[PBE] Ta2VO6 (space group P-421m): largest spin moment on one atom = 2.248 μB, energy relative to the P42/mnm order = 3.531 meV/atom
[PBE+U] orthorhombic Mn5CuF12 (space group Cmmm, No. 65): largest spin moment on one atom = 4.670 μB
[mBJ] orthorhombic CuSiO3 (space group Ibam, No. 72): largest spin moment on one atom = 0.806 μB
[PBE+U] Cs2NaCrF6 (space group Fm-3m): largest spin moment on one atom = 2.827 μB
[r²SCAN+rVV10] monoclinic MnPS3 (space group C2/m, No. 12): largest spin moment on one atom = 4.353 μB; vs measured: ordered moment 4.43 μB (monoclinic layered, antiferromagnetic, for Mn, neutron powder diffraction)
[PBEsol] KRuO4 (space group I41/a), +1.5% biaxial strain in the (110) plane: largest spin moment on one atom = 0.358 μB, mean in-plane stress, positive in tension = 0.607 GPa; vs measured: unstrained KRuO4 (I41/a): ordered moment 0.57 μB (for Ru, 3.5 K, neutron powder diffraction)
[PBE] MgNiC (space group P6222): largest spin moment on one atom = 0.000 μB
[LDA] orthorhombic Bi2TiFeO6 (space group Amm2, No. 38): largest spin moment on one atom = 3.678 μB
[PBE] cubic Cs2VPbCl6 (space group Fm-3m, No. 225): largest spin moment on one atom = 2.357 μB
[PBEsol] monoclinic CdMnSe2 (space group Cm, No. 8): largest spin moment on one atom = 4.034 μB
[rVV10] monoclinic MnBr2 (space group C2/m, No. 12), -0.8% equibiaxial strain in (001): largest spin moment on one atom = 4.374 μB, energy relative to the unstrained cell = 0.713 meV/atom, mean in-plane stress, positive in tension = -0.542 GPa; vs measured: unstrained MnBr2 (trigonal, P-3m1): ordered moment 5 μB (for Mn, 1.35 K)
[PBE] orthorhombic Hf3V2Ga6 (space group Pmmn, No. 59): largest spin moment on one atom = 0.000 μB